First-principles data

HfN (hafnium nitride) in P-62m, No. 189, -1.5% biaxial strain in the (0001) plane; SOGGA; cell volume per atom 12.1 Å^3/atom; vs experiment: unstrained HfN (Fm-3m): volume 11.53 Å³/atom (diffraction)
Au8 Tl1 Zn2 in C2/m, No. 12; HISS; cell volume per atom 18.0 Å^3/atom
Co4 Ru5 in I4/mmm, No. 139, +1% uniaxial strain along [110]; r²SCAN; cell volume per atom 12.1 Å^3/atom
As1 Cd6 K3 P5 Rb3 in P31m, No. 157; HSE06; cell volume per atom 29.7 Å^3/atom
Bi1 Br6 Cd1 K1 in P312, No. 149; HSE06; cell volume per atom 37.6 Å^3/atom
Hf1 Mg1 Zn1 in P4/nmm, No. 129; HSE06; cell volume per atom 19.6 Å^3/atom
Nb1 O7 Y3 in Cmcm, No. 63, +2.4% biaxial strain in the (001) plane; HSE06; cell volume per atom 13.4 Å^3/atom
C12H14Cl2P2O8 in P-1, No. 2; r²SCAN+D3(BJ); cell volume per atom 10.6 Å^3/atom
Co3 Ni2 Pt1 W2 in Pmm2, No. 25; HSE12s; cell volume per atom 11.9 Å^3/atom
Gd4 P1 Sn1 Te2 in P2/m, No. 10, P2/m order with 46% unlike pairs; PBEsol; cell volume per atom 27.6 Å^3/atom
Co11 Si5 in Pm-3m, No. 221; r²SCAN+rVV10; cell volume per atom 10.5 Å^3/atom
L10 AuCu in P4/mmm, -3% biaxial strain in the (100) plane; optB88-vdW; cell volume per atom 15.1 Å^3/atom; vs experiment: unstrained AuCu (P4/mmm): volume 14.39 Å³/atom (diffraction)
Pb2Hf2ZrO8 in C2/m, at 10 GPa; PET-OMat-S (machine-learned potential); cell volume per atom 14.6 Å^3/atom
MgTiO3 (magnesium titanate) in R-3, No. 148, R-3 order with 62% unlike pairs; rigid-ion Morse (force field); cell volume per atom 10.7 Å^3/atom
ordered GaTe0.5S0.5 in P3m1, No. 156, P3m1 order with 17% unlike pairs; rev-vdW-DF2; cell volume per atom 26.2 Å^3/atom
Co1 Hf1 Si1 in Pnma, No. 62, -1.2% biaxial strain in the (001) plane; r²SCAN; cell volume per atom 14.0 Å^3/atom
Li2MgI4 in P2/m; HSE06; cell volume per atom 30.5 Å^3/atom
Co2 Fe1 Si1 in Fm-3m, No. 225; PBEsol; cell volume per atom 10.6 Å^3/atom
Pb1 Se5 Zn4 in I4/mmm, No. 139; optPBE-vdW; cell volume per atom 22.3 Å^3/atom
Co2 Cu3 in R-3m, No. 166; EAM (force field); cell volume per atom 11.6 Å^3/atom
C1 F2 La2 in R-3m, No. 166; rev-vdW-DF2; cell volume per atom 18.7 Å^3/atom
Ga1 Ir7 in Fm-3m, No. 225; GFN1-xTB (tight binding); cell volume per atom 14.5 Å^3/atom
In1 Ni4 U1 in F-43m, No. 216; PBEsol+U; cell volume per atom 13.8 Å^3/atom
Mg2 Si3 in Pnnm, No. 58; PBEsol; cell volume per atom 18.9 Å^3/atom
Cd6 Mg1 S7 in R3m, No. 160; PBEsol; cell volume per atom 24.5 Å^3/atom
Al1 As1 In4 Sb4 in R3m, No. 160; HSE06; cell volume per atom 32.5 Å^3/atom
ordered PtSe0.125S0.875 in P1, No. 1, -1.6% uniaxial strain along [010]; PBEsol; cell volume per atom 17.1 Å^3/atom
Al4 As3 N2 Sb1 in I-4m2, No. 119; r²SCAN; cell volume per atom 17.9 Å^3/atom
As2 In5 P2 Sb1 in C2, No. 5; MACE-MPA-0 (machine-learned potential); cell volume per atom 29.4 Å^3/atom
O3 Rb1 Sn2 Tl1 in R-3m, No. 166; BEEF-vdW; cell volume per atom 24.5 Å^3/atom
Ir1 Pb1 Rh1 Sc3 in I4/mmm, No. 139, I4/mmm order with 100% unlike pairs; r²SCAN; cell volume per atom 19.4 Å^3/atom
γ-glycine (C2H5NO2); rVV10; cell volume per atom 7.7 Å^3/atom; vs experiment: volume 7.79 Å³/atom (173 K, diffraction)